Calculated properties

crystal	space group	functional	volume [Å³/atom]	observed
Tm$_2$CdS$_4$ thiospinel	-	r²SCAN+D3	24.2	-
HoVO4	I41/amd	SCAN	13.0	volume = 12.98 Å³/atom (diffraction)